## orthorhombic MgCr$_2$Ni$_4$Ge$_6$ (space group Cmmm, #65)
PBE results
unit cell dimension a: 5.004 Å
unit-cell edge length b: 9.339 Å
cell parameter along the c axis: 7.845 Å

## trigonal FeCoNi (space group P3m1, #156)
PBEsol results
unit cell dimension a: 2.458 Å
cell parameter along the c axis: 6.099 Å
density: 9.028 g/cm³
average nearest-neighbor distance ⟨d$_{NN}$⟩: 2.458 Å

## monoclinic WMoSe$_2$Te$_2$ (space group P2$_1$/m, #11), under biaxial strain of -0.8% in the (001) plane
PBE+D3(BJ) results
unit cell dimension a: 6.044 Å
unit-cell edge length b: 3.336 Å
cell parameter along the c axis: 13.60 Å
density: 8.451 g/cm³
average nearest-neighbor distance ⟨d$_{NN}$⟩: 2.618 Å
smallest first-neighbour distance of selenium: 2.512 Å

## monoclinic InGa$_2$AlO$_6$ (space group Cm, #8), under biaxial strain of -1.6% in the (001) plane
PBE results
unit cell dimension a: 12.32 Å
unit-cell edge length b: 3.080 Å
cell parameter along the c axis: 6.170 Å
density: 5.522 g/cm³
average nearest-neighbor distance ⟨d$_{NN}$⟩: 1.893 Å
smallest first-neighbour distance of aluminum: 1.823 Å

## trigonal CdHgZnTe$_3$ (space group P3m1, #156)
PBE results
unit cell dimension a: 4.580 Å
cell parameter along the c axis: 11.27 Å
density: 6.173 g/cm³
average nearest-neighbor distance ⟨d$_{NN}$⟩: 2.776 Å

## orthorhombic Eu$_3$SrTa$_4$O$_{14}$ (space group Immm, #71)
PBE+U results
unit cell dimension a: 4.007 Å
unit-cell edge length b: 7.825 Å
cell parameter along the c axis: 19.80 Å

## tetragonal SrAgOF (space group P4/nmm, #129), P = 8 GPa
PBE results
unit cell dimension a: 3.726 Å
cell parameter along the c axis: 8.425 Å
density: 6.543 g/cm³
average nearest-neighbor distance ⟨d$_{NN}$⟩: 2.442 Å
smallest first-neighbour distance of fluorine: 2.395 Å
maximum first-shell bond length around fluorine: 2.635 Å

## monoclinic In$_5$GaN$_6$ (space group Cm, #8)
PBEsol results
unit cell dimension a: 12.77 Å
unit-cell edge length b: 3.466 Å
cell parameter along the c axis: 8.233 Å
density: 6.862 g/cm³
average nearest-neighbor distance ⟨d$_{NN}$⟩: 2.080 Å
β (conventional cell): 104.9 degrees

## monoclinic Nb$_3$TiO$_8$ (space group P2/m, #10), under uniaxial strain of +0.75% in the [001] direction
PBEsol results
unit cell dimension a: 4.798 Å
unit-cell edge length b: 2.916 Å
cell parameter along the c axis: 9.707 Å
density: 5.559 g/cm³
average nearest-neighbor distance ⟨d$_{NN}$⟩: 1.992 Å
smallest first-neighbour distance of niobium: 2.008 Å

## orthorhombic NiAg$_2$Al$_5$ (space group Pmm2, #25)
PBEsol results
unit cell dimension a: 2.989 Å
unit-cell edge length b: 3.789 Å
cell parameter along the c axis: 10.75 Å
density: 5.583 g/cm³
average nearest-neighbor distance ⟨d$_{NN}$⟩: 2.582 Å

## monoclinic TaNbN$_2$ (space group P2/m, #10)
LDA results
unit cell dimension a: 5.349 Å
unit-cell edge length b: 3.083 Å
cell parameter along the c axis: 7.541 Å
density: 12.09 g/cm³
average nearest-neighbor distance ⟨d$_{NN}$⟩: 2.151 Å
β (conventional cell): 90.03 degrees

## CrSi2-type TaGe$_2$, under biaxial strain of +2.25% in the (0001) plane
PBEsol results
unit cell dimension a: 5.055 Å
cell parameter along the c axis: 6.688 Å
density: 10.98 g/cm³
average nearest-neighbor distance ⟨d$_{NN}$⟩: 2.659 Å
smallest first-neighbour distance of germanium: 2.654 Å
maximum first-shell bond length around germanium: 2.938 Å
experiment: unstrained TaGe2 (CrSi2 type, P6222): density = 11.28 g/cm³ (pycnometric); unstrained TaGe2 (hexagonal, P6222): a = 4.95, c = 6.74 Å

## monoclinic Pb$_2$LaNbO$_6$ (space group C2/m, #12), under biaxial strain of -0.5% in the (010) plane
PBE results
unit cell dimension a: 10.09 Å
unit-cell edge length b: 5.999 Å
cell parameter along the c axis: 6.246 Å
density: 7.816 g/cm³
average nearest-neighbor distance ⟨d$_{NN}$⟩: 2.144 Å
smallest first-neighbour distance of lead: 2.488 Å

## monoclinic PtPdNi$_2$Si$_4$ (space group Pm, #6), under biaxial strain of +2.4% in the (100) plane
PBEsol results
unit cell dimension a: 5.229 Å
unit-cell edge length b: 3.513 Å
cell parameter along the c axis: 11.89 Å
density: 8.075 g/cm³
average nearest-neighbor distance ⟨d$_{NN}$⟩: 2.346 Å
smallest first-neighbour distance of platinum: 2.411 Å

## cubic Zn$_3$O$_4$ (space group Fd$\bar{3}$m, #227)
PBEsol results
unit cell dimension a: 8.407 Å
density: 5.817 g/cm³
average nearest-neighbor distance ⟨d$_{NN}$⟩: 1.968 Å
smallest first-neighbour distance of zinc: 1.942 Å
maximum first-shell bond length around zinc: 2.034 Å

## orthorhombic HfMoNbN$_3$ (space group Imm2, #44), P = 16 GPa
PBEsol results
unit cell dimension a: 3.023 Å
unit-cell edge length b: 4.316 Å
cell parameter along the c axis: 9.377 Å
density: 11.11 g/cm³
average nearest-neighbor distance ⟨d$_{NN}$⟩: 2.124 Å
mean Mo-site bond distance (CN = 6): 2.189 Å

## orthorhombic SnSiO$_4$ (space group Cmmm, #65)
PBE results
unit cell dimension a: 6.331 Å
unit-cell edge length b: 6.503 Å
cell parameter along the c axis: 2.978 Å
density: 5.711 g/cm³
average nearest-neighbor distance ⟨d$_{NN}$⟩: 1.858 Å
smallest first-neighbour distance of silicon: 1.785 Å

## Pt5Rh3 (space group I4/mmm), +0.5% biaxial strain in the (001) plane
PBEsol results
unit cell dimension a: 5.499 Å
cell parameter along the c axis: 7.679 Å
density: 18.36 g/cm³
average nearest-neighbor distance ⟨d$_{NN}$⟩: 2.732 Å
smallest first-neighbour distance of platinum: 2.732 Å
maximum first-shell bond length around platinum: 2.750 Å

## Ga5AlP5As (space group Cm), -1% biaxial strain in the (001) plane
LDA results
unit cell dimension a: 12.82 Å
unit-cell edge length b: 3.793 Å
cell parameter along the c axis: 10.97 Å
density: 4.187 g/cm³
average nearest-neighbor distance ⟨d$_{NN}$⟩: 2.289 Å
smallest first-neighbour distance of aluminum: 2.363 Å

## orthorhombic HfPtSi$_2$ (space group Pmc2$_1$, #26)
r2SCAN results
unit cell dimension a: 3.272 Å
unit-cell edge length b: 6.690 Å
cell parameter along the c axis: 6.037 Å
density: 10.80 g/cm³
average nearest-neighbor distance ⟨d$_{NN}$⟩: 2.545 Å
smallest first-neighbour distance of platinum: 2.479 Å

## orthorhombic LaTe$_3$ (space group Cmcm, #63), under uniaxial strain of -1% in the [010] direction
PBE+D3(BJ) results
unit cell dimension a: 4.388 Å
unit-cell edge length b: 25.75 Å
cell parameter along the c axis: 4.374 Å
density: 7.012 g/cm³
average nearest-neighbor distance ⟨d$_{NN}$⟩: 3.163 Å
smallest first-neighbour distance of tellurium: 3.098 Å
experiment: LaTe3 (Cmcm): a = 4.392, b = 26.245, c = 4.417 Å (powder XRD, on the paper's own axes); unstrained LaTe3 (orthorhombic (pseudotetragonal), Cmcm): density = 6.88 g/cm³

## rhombohedral SnPbSTe (space group R3m, #160), P = 6 GPa
rev-vdW-DF2 results
unit cell dimension a: 4.220 Å
cell parameter along the c axis: 20.46 Å
density: 7.667 g/cm³
average nearest-neighbor distance ⟨d$_{NN}$⟩: 2.906 Å
maximum first-shell bond length around lead: 3.118 Å
relative volume change: -9.613 %

## tetragonal CoNiSi$_4$ (space group P4/mmm, #123), under biaxial strain of -3% in the (001) plane
PBEsol results
unit cell dimension a: 3.662 Å
cell parameter along the c axis: 5.532 Å
density: 5.147 g/cm³
average nearest-neighbor distance ⟨d$_{NN}$⟩: 2.284 Å
smallest first-neighbour distance of nickel: 2.311 Å
maximum first-shell bond length around nickel: 2.311 Å

## HfN (space group P63/mmc), +2.4% uniaxial strain along [0001]
PBEsol results
unit cell dimension a: 3.116 Å
cell parameter along the c axis: 5.530 Å
density: 13.75 g/cm³
average nearest-neighbor distance ⟨d$_{NN}$⟩: 2.269 Å
smallest first-neighbour distance of nitrogen: 2.269 Å
maximum first-shell bond length around nitrogen: 2.269 Å
experiment: unstrained HfN (cubic, Fm-3m): density = 13.8 g/cm³ (298 K)